PBEsol gives HfFe6Ge6 in P6/mmm (-2.4% biaxial strain in the (10-10) plane, other dimensions held) (remark: doubtful) an energy difference ΔE with respect to the unstrained lattice of 23.30 meV per atom.

HSE06@PBE gives Al2TaNbO8 in Cm (-3% biaxial strain in the (100) plane) a calculated Eg^dir of 5.925 eV.

LDA gives CuRu3Ta8 in P4/mmm a DOS near EF (about ±0.4 eV) of 0.778 states/eV per atom.

PBEsol predicts that zinc diarsenide (ZnAs2) in Pa-3 has a cell volume per atom of 19 Å^3/atom. In experiments on ZnAs2 (P21/c), the volume is 23.29 Å³/atom (diffraction).

HSEsol gives Cu8Ga in I4/mmm a cell volume per atom of 12 Å^3/atom.

PET-OMAD-S (machine-learned potential) gives Al2Mo4NbPt in Pm a bulk elastic modulus of 211 GPa.

CHGNet 0.3.0+D3(BJ) (machine-learned potential) gives AgGaP2Se6 in P-31c ((0001) in-plane biaxial strain of -0.5%) a cell volume per atom of 22 Å^3/atom. Measurements on unstrained AgGaP2Se6 (P-31c) find a volume of 23.44 Å³/atom (diffraction).

PBEsol predicts that CMo2N4Ta3 in P3m1 has a lowest ω_opt(Γ) (< 0 if imaginary) of 84.29 cm^-1.

r2SCAN predicts that CoRh3Bi4P4 in P1 (-1% biaxial strain in the (100) plane) has a longest P bond length in the first coordination shell of 2.356 Å and an out-of-plane strain ε⊥ for the (100) orientation of 0.525 %.

HSE06+D3(BJ) predicts that C10H12As2O8S2 in P-1 (remark: doubtful: the cell isn't fully relaxed) has an electron band mass of 1.39 m_e.

EAM (force field) predicts that Co5Fe7NiPd in P4mm (remark: doubtful: it relaxed to a cell whose proportions differ from the given one's by over 8%) has an elastic stiffness constant C44 of 117.8 GPa, a polycrystalline Poisson's ratio ν (Hill average) of 0.346, a longitudinal sound velocity vl (polycrystalline) of 5.414 km s⁻¹, a polycrystalline transverse sound velocity of 2.626 km s⁻¹ and a θD from the mean sound velocity of 387.7 K.

HSE06 predicts that Rh2V in I4/mmm has a DOS near EF (about ±0.2 eV) of 0.665 states/eV per atom, an avg. Fermi velocity vF of 6.204 10⁵ m/s, a Voigt–Reuss–Hill shear modulus of 95.96 GPa, an isotropic Young's modulus in the Voigt–Reuss–Hill (VRH) scheme of 256.7 GPa, an elastic stiffness constant C11 of 462.3 GPa and an elastic stiffness constant C12 of 132.2 GPa.

r2SCAN gives Al4Ru5W in P4/mmm (5 GPa) an a-axis lattice constant of 2.979 Å, a length of lattice vector c of 15.03 Å, a D_calc of 9.923 g/cm3, a mean nearest-neighbor separation of 2.572 Å and an average distance from the W site to its 8 nearest neighbors of 2.635 Å.

PET-OMAD-S (machine-learned potential) gives MgS2SeZn2 in I4mm a lowest ω_opt(Γ) (< 0 if imaginary) of 36.23 cm^-1.

HSE06 predicts that cadmium zirconate (CdZrO3) in Pnma (10 GPa) has an a-axis lattice constant of 5.613 Å, a lattice constant b of 7.892 Å, a length of lattice vector c of 5.429 Å, a D_calc of 6.949 g/cm3, a mean nearest-neighbor separation of 2.102 Å and a shortest O–neighbor distance in the first coordination shell of 2.064 Å.

vdW-DF-cx predicts that Al3AsSb2 in Cmcm (uniaxial strain ε = +2.4% along [001]) has a DOS near EF (about ±0.4 eV) of 0.361 states/eV per atom.